Computed values

| crystal | space group | method | cell volume per atom [Å³/atom] | experiment |
|---|---|---|---|---|
| Ba2PtIn3 | Cm | r²SCAN | 30.7 | - |
| cubic CaIn₅O₈ | F4̄3m | r²SCAN | 14.2 | - |
| MnFeP2 | Pmc21 | r²SCAN | 11.8 | - |
| tetragonal Hf₂Cd | I4/mmm | r²SCAN | 21.6 | - |
| CaY2Ge4O12 | P4/nbm | r2SCAN+rVV10 | 13.3 | - |
| Cu2CdSnTeS3 | Cm | r²SCAN | 23.2 | - |
| V8O | C2/m | r2SCAN+rVV10 | 12.4 | - |
| schiavinatoite (NbBO₄) | - | HSE | 8.8 | volume = 8.81 Å³/atom (diffraction) |